First-principles data

We ran PBE+D3(BJ) on TiSnS2Se2 in P-6m2 (at 6 GPa) and found that its total DOS at the Fermi energy is 0.393 states/eV per atom.
We ran MACE-MPA-0 (machine-learned potential) on SnGeS2 in P4/mmm and found that its B0 is 67 GPa.
We ran DFT-PBE on a sheet of BiSbSTe2 (-0.5% biaxial strain in its plane) and found that its ⟨dNN⟩ is 2.970 Å, its thickness between the outermost atoms is 7.065 Å, its shortest Bi nearest-neighbour distance is 2.978 Å and its maximum first-shell Bi–neighbour separation r_max is 3.061 Å.
As measured, Ru (P63/mmc) has a bulk modulus of 320.8 GPa (300 K). When fcc ruthenium is calculated with AM05, the B0 is 347 GPa.
When YCo4Ni in P-6m2 is calculated with SevenNet-0 (machine-learned potential) (remark: without LO-TO splitting), the top zone-centre optical mode is 277 cm^-1.
We ran DFT (r2SCAN) on GdLaRu4Si4 in Cmmm (under biaxial strain of +1% in the (010) plane, other dimensions fixed) and found that its electronic density of states near the Fermi level (within about 0.2 eV) is 0.471 states/eV per atom, its spin polarization near EF is -1.85 % and its maximum atom-resolved spin moment is 6.826 μB.
When ScBN2 in C2/m is calculated with rev-vdW-DF2, the average distance from the Sc site to its 3 nearest neighbors is 2.234 Å.
When CdMnAsCl in R3m (-1% biaxial strain in the (10-10) plane) is calculated with DFT-PBE (remark: not the ground state), the atomic volume is 27.5 A^3/atom.
When Sn3Ge5 in P3m1 ((0001) plane strained biaxially by -0.5%) is calculated with DFT-PBE, the atomic volume is 28.5 A^3/atom.
We ran DFT-PBEsol on ZrTiN2 in R-3m and found that its electronic density of states near the Fermi level (within about 0.2 eV) is 0.387 states/eV per atom.
We ran DFT (r2SCAN) on TaSbO5 in I4mm and found that its atomic volume is 18.3 A^3/atom.
We ran MACE-MPA-0 (machine-learned potential) on In3GaAs4 in Pmm2 and found that its Debye temperature ΘD from the average sound velocity is 226.2 K.
When CaCdO2 in P4/mmm is calculated with CHGNet 0.3.0 (machine-learned potential), the atomic volume is 14.7 A^3/atom.
When HfSnO4 in I4_1/a (at a pressure of 8 GPa) is calculated with MS2, the average electron effective mass is 0.39 m_0.
When Ca2Sc2CAs2 in P-6m2 (on the lattice of Sr2Sc2CAs2) is calculated with DFT-PBEsol, the ⟨dNN⟩ is 2.666 Å and the average distance from the Ca site to its 4 nearest neighbors is 2.905 Å.
We ran DFT-PBEsol on BaSrO2 in P4/mmm (at a pressure of 3 GPa) and found that its atomic volume is 18.6 A^3/atom.
When AgAl in Pm ((001) plane strained biaxially by -1.5%) is calculated with DFT (r2SCAN), the electronic density of states near the Fermi level (within about 0.2 eV) is 0.261 states/eV per atom, the energy relative to the unstrained structure is 4.027 meV/atom and the mean biaxial stress (tension positive) is -2.611 GPa.
When In3As2Sb in Imm2 (-2% uniaxial strain along [100]) is calculated with DFT-PBE, the energy relative to the unstrained structure is 2.557 meV/atom and the axial stress under uniaxial loading (tensile positive) is -1.291 GPa.
We ran PET-OMAD-S (machine-learned potential) on Cd2HgSe3 in P3m1 and found that its G_Hill is 14.14 GPa, its Young's modulus E in the Hill approximation is 38.83 GPa, its c11 is 75.15 GPa, its c12 is 41.52 GPa, its c13 is 36.51 GPa and its c33 is 78.21 GPa.
We ran SCAN on HZO in Pc ((001) plane strained biaxially by -0.8%) and found that its average electron effective mass is 1.83 m_0.
We ran DFT-PBEsol on a sheet of MnMgSSe (remark: not the ground state; doubtful) and found that its ionisation energy is 5.47 eV.
When WMoS4 in P-6m2 (+2% uniaxial strain along [11-20]) is calculated with PET-OMAD-S+D3(BJ) (machine-learned potential), the energy relative to the unstrained structure is 4.649 meV/atom and the axial stress under uniaxial loading (tensile positive) is 4.481 GPa.
We ran DFT-PBE on Co15Au4Sb in P4/mmm and found that its magnetic moment per atom is 1.20 μB per atom.
When Mn2NiAuSb2 in R3m ((0001) plane strained biaxially by +0.5%) is calculated with PET-OMat-S (machine-learned potential), the energy relative to the unstrained structure is 0.386 meV/atom and the mean biaxial stress (tension positive) is 0.655 GPa.
When spinel nickel cobalt sulfide (-1.5% [001] uniaxial strain) is calculated with PET-OMat-S (machine-learned potential), the energy relative to the unstrained structure is 1.301 meV/atom and the axial stress under uniaxial loading (tensile positive) is -1.865 GPa.
When HfSSe in P2/m is calculated with r2SCAN+D3(BJ), the theoretical VBM–CBM gap is 0.87 eV.
In experiments on PbZrO3 (Amm2), the volume is 14.36 Å³/atom (diffraction). When lead zirconate in Amm2 is calculated with PET-MAD-S 1.6 (machine-learned potential), the atomic volume is 14.6 A^3/atom.
We ran MACE-MPA-0 (machine-learned potential) on HfZr2GeO8 in Pmm2 and found that its atomic volume is 11.3 A^3/atom.
Experiment gives unstrained Cs2LiYCl6 (Fm-3m) a band gap of 7.5 eV (estimate from optical spectroscopy). We ran HSE06@PBE on CLYC (CLYC) (under biaxial strain of +1% in the (110) plane, other dimensions fixed) and found that its theoretical Eg (direct) is 6.556 eV.
We ran DFT-PBEsol on Zr2SSe2Te in P3m1 (+2% strain along the [1-100] axis, no transverse cell relaxation) and found that its electronic density of states near the Fermi level (within about 0.4 eV) is 0.454 states/eV per atom.
When HfNiSi in F-43m (at 16 GPa) is calculated with DFT-PBE (remark: doubtful), the mean clamped-ion dielectric constant is 19.22 and the static refractive index n(0) averaged over directions is 4.384.
When PbSi4CGe4 in Imm2 ((001) plane strained biaxially by +1%) is calculated with DFT (r2SCAN), the cell length a is 3.816 Å, the unit cell dimension b is 3.954 Å, the c-axis lattice parameter is 27.60 Å, the density is 4.961 g cm⁻³, the ⟨dNN⟩ is 2.323 Å and the shortest C nearest-neighbour distance is 2.091 Å.